We ran r2SCAN on LaMg11Hg (space group C2/m) and found that its magnetization M is 0.00 μB per atom. When the point defect Sb_{Si} in orthorhombic antiperovskite Sr3SiO is calculated with a hydrogen-like model (on r²SCAN+rVV10's band mass) (remark: a hydrogen-like estimate), the depth of the defect donor level from the conduction band edge (HSE06 hybrid functional) is 0.00 eV and the HSE06 energy separation between the deepest defect level and the nearest band edge is 0.00 eV. We ran r2SCAN on the (110) surface of SrPbO3 (space group P-1) and found that its E_surf is 0.74 J m-2. We ran r2SCAN on Ag8Mg15Al8GeTe32 (space group I-4) and found that its ΔHf is -0.70 eV per atom. When TlAgGa2Al8S16 (space group I-4m2) is calculated with HSE06, the calculated Eg is 2.96 eV. We ran HSE06 on CdZn2Se3 (space group Cc) and found that its calculated Eg is 2.02 eV. When interstitial H in L12 TiZn3 (space group Pm-3m) is calculated with r2SCAN, the change in total magnetic moment of the cell on adding one H atom is 0.00 Bohr magnetons. We ran r2SCAN on CaLaNi2Ge2 (space group P-3m1) and found that its ΔHf is -0.62 eV per atom. We ran r2SCAN on Ba4PdO6 (space group R-3c) and found that its electronic part of the relative permittivity at the r²SCAN level is 4.84. We ran r²SCAN+rVV10 on the (13-1) surface of Al5Sb3Te3 (space group Cm) and found that its E_surf is 0.70 J m-2. When PtGaO4 (space group Cmmm) is calculated with r2SCAN, the V/N is 10.5 Å³ per atom. We ran r2SCAN on CaAl2Ge2 (space group P-3m1) and found that its V/N is 21.5 Å³ per atom. Measurements on it find a volume of 21.68 Å³/atom (293 K, diffraction). When TlAgTe (space group I4/m) is calculated with r²SCAN+rVV10, the calculated Eg is 1.16 eV. When YTa7O19 (space group P-6c2) is calculated with G₀W₀@r²SCAN, the calculated direct–fundamental quasiparticle gap difference (G₀W₀, electron–hole interaction neglected) is 0.00 eV. When Ac2BiTe (space group Pmmn) is calculated with r2SCAN (remark: 97% if the elements aren't told apart), the Wulff area fraction of the main facet family is 63 %. When MgHfN2 (space group I41/amd) is calculated with HSE06, the calculated direct gap Eg^dir is 1.78 eV. We ran r2SCAN on Ba2InAlO5 (space group P63/mmc) and found that its electronic part of the relative permittivity at the r²SCAN level is 3.53. We ran r2SCAN on 2H-silicon carbide(10-10) surface (space group P63mc) and found that its E_surf is 2.60 J m-2. As measured, SiC (hexagonal, P63mc) has a mean surface energy of 3 J/m². When Pt5Au4 (space group P-3m1) is calculated with r²SCAN+rVV10 (remark: the magnetic order is undecided), the magnetization M is 0.14 μB per atom. When MgBe2Te3 (space group Cmc21) is calculated with r2SCAN, the ΔHf is -0.63 eV per atom. When CaSbO3 (space group P21/c) is calculated with r2SCAN, the calculated Eg is 1.85 eV. When Ag3CuCl4 (space group Pmn21) is calculated with r2SCAN, the V/N is 23.3 Å³ per atom. When Ga7OsTa8F48 (space group P1) is calculated with r2SCAN, the bulk modulus is 10 GPa. When the (10-12) surface of C40 NbSi2 (space group P6222) is calculated with LDA, the E_surf is 2.53 J m-2.